Simulation summary

When rhombohedral SrSi$_{2}$ (strontium silicide) (R$\bar{3}$m) is calculated with MACE-MPA-0 (machine-learned potential), the volume per atom is 23.8 Å³ per atom. Experimentally, SrSi2 (P4332) has a volume of 23.04 Å³/atom (diffraction).
When Mo4SSe7 (Pm) (-0.75% biaxial strain in the (001) plane) is calculated with rev-vdW-DF2, the longest Se bond length in the first coordination shell is 2.542 Å and the lattice strain perpendicular to the (001) planes is 0.330 %.
We ran PBE on Ni2B (I4/mcm) (+1% biaxial strain in the (110) plane) and found that its length of lattice vector a is 4.981 Å, its lattice parameter c is 4.307 Å, its mass density is 7.970 g cm⁻³, its mean nearest-neighbour distance is 2.135 Å, its smallest first-neighbour distance of boron is 2.128 Å and its longest B bond length in the first coordination shell is 2.153 Å. In experiments on unstrained Ni2B (CuAl2 type, I4/mcm), a = 4.993, c = 4.249 Å. In experiments on unstrained Ni2B (I4/mcm), the density is 8.03 g/cm³ (X-ray).
We ran SevenNet-l3i5 (machine-learned potential) on Sr2NbTiO6 (P4/mmm) and found that its minimum optical phonon frequency ω$_{min}$ at the Γ point (imaginary modes negative) is 74.80 cm-1.
When orthorhombic AuZn$_{2}$Ga$_{2}$ intermetallic (Ccc2) (-0.5% biaxial strain in the (010) plane) is calculated with PBE (remark: doubtful: the k-mesh, or the interpolation on it, may be too coarse), the density of states within about 0.2 eV of the Fermi energy is 0.304 states/eV per atom.
We ran PBEsol+D3(BJ) on MgZnO2 (C2/m) (+2% uniaxial strain along [010]) and found that its calculated smallest direct gap is 1.853 eV. Measurements on MgZnO2 (alloy, P63mc) find a band gap of 4.5 eV (film).
When monoclinic Lu$_{2}$Si$_{2}$O$_{7}$ (C2/m) (-1.2% uniaxial strain along [100]) is calculated with PBE0@PBE, the calculated bandgap is 7.48 eV. In experiments on unstrained Lu2Si2O7 (C2/m), the optical gap is 7.15 eV (10 K, exciton peak in synchrotron VUV luminescence excitation).
When monoclinic GaBSb$_{2}$ (C2/m) is calculated with r2SCAN (remark: doubtful), the mean magnitude of the group velocity on the Fermi surface is 10.70 10⁵ m/s.
When ferroelectric LiNbO$_{3}$ (-1.5% biaxial strain in the (0001) plane) is calculated with PET-MAD-S 1.6 (machine-learned potential) (remark: without LO-TO splitting), the top zone-centre optical mode is 869 cm-1. In experiments on unstrained LiNbO3 (R-3), the highest zone-centre phonon is 738 cm⁻¹ (powder, Raman scattering).
We ran MACE-MPA-0 (machine-learned potential) on monoclinic InCu$_{7}$O$_{4}$ (indium copper oxide) (C2/m) (remark: without LO-TO splitting) and found that its top zone-centre optical mode is 627 cm-1.
When monoclinic Ga$_{6}$AlAs$_{6}$Sb (Cm) (at 2 GPa) is calculated with LDA, the volume per atom is 22.7 Å³ per atom.
When tetragonal Li$_{2}$EuTa$_{2}$O$_{7}$ (lithium europium tantalum oxide) (I4/mmm) is calculated with PBE+U, the highest spin magnetic moment among all atomic sites is 6.710 μB.
When rhombohedral Na$_{2}$TaNbO$_{6}$ (sodium tantalum niobium oxide) (R3) is calculated with r2SCAN (remark: without LO-TO splitting), the top zone-centre optical mode is 796 cm-1.
When orthorhombic Ca$_{3}$In$_{2}$As$_{4}$ (calcium indium arsenide) (Pnnm) (+3% biaxial strain in the (010) plane, other dimensions held) is calculated with HSEsol, the calculated smallest direct gap is 0.594 eV.
When hexagonal MgS (magnesium sulfide) (P6$_{3}$mc) is calculated with PBE, the formation energy is -1.44 eV atom⁻¹. As measured, MgS (Fm-3m) has a formation enthalpy of -346 kJ/mol, or -1.793 eV/atom (298.15 K).
When orthorhombic BaPbRu$_{2}$O$_{6}$ (barium lead ruthenium oxide) (Imm2) is calculated with LAK, the density of states within about 0.2 eV of the Fermi energy is 0.287 states/eV per atom, the near-E$_{F}$ spin polarization is -83.74 % and the highest spin magnetic moment among all atomic sites is 1.420 μB.